Simulation summary

Q: What does DFT-LDA give for trigonal NbRuMo (space group P3m1)?
A: The average volume per atom is 15.0 Å³/atom.

Q: What does DFT (PBEsol) give for monoclinic Al₄GaNPAs₃ (space group Cm) (remark: doubtful)?
A: The directional harmonic mean hole mass ⟨1/mh*⟩⁻¹ is 0.430 m_0.

Q: What does DFT (PBEsol) give for Na2AcLaSe4 (space group P2/m)?
A: The average volume per atom is 28.7 Å³/atom.

Task: estimate the r2SCAN meta-GGA result for tetragonal Rb₂LiOCl (space group P4/mmm).
Answer: ρ 3.176 g/cc, nearest-neighbor distance averaged over all atoms 2.557 angstrom, a-axis length 5.709 angstrom, lattice parameter c 3.679 angstrom and average nearest-neighbor distance at the 2-coordinate Rb site 2.854 angstrom

Q: What does r2SCAN+rVV10 give for rhombohedral SnGeSb₂S₅ (space group R3m) (remark: without LO-TO splitting)?
A: The top zone-centre optical mode is 304 cm-1.

Task: estimate the r2SCAN meta-GGA result for cubic PbCl₃ (space group Fm3̄m).
Answer: formation energy from the elements -0.93 eV/atom

Task: estimate the DFT (PBEsol) result for rhombohedral Al₅P₃AsSb (space group R3m).
Answer: average volume per atom 22.5 Å³/atom

Task: estimate the r2SCAN meta-GGA result for RbNa2CuO2 (space group I4/mmm) (remark: doubtful).
Answer: directional harmonic mean hole mass ⟨1/mh*⟩⁻¹ 2.711 m_0

Q: What does rVV10 give for trigonal ReSn₂S₂Se₄ (space group P3m1)?
A: The average volume per atom is 24.3 Å³/atom.

Q: What does MACE-MPA-0 (machine-learned potential) give for CaMgSn (space group P4/nmm)?
A: The average volume per atom is 27.3 Å³/atom.
When CaMgSn (Pnma) is measured, the volume is 26.68 Å³/atom (diffraction).

Task: estimate the TASK result for hexagonal Y₂TeSeH₂ (space group P6̄m2).
Answer: directional harmonic mean hole mass ⟨1/mh*⟩⁻¹ 0.265 m_0

Q: What does r2SCAN meta-GGA give for rhombohedral CdHgZn₅S₇ (space group R3m)?
A: The calculated energy band gap is 1.36 eV.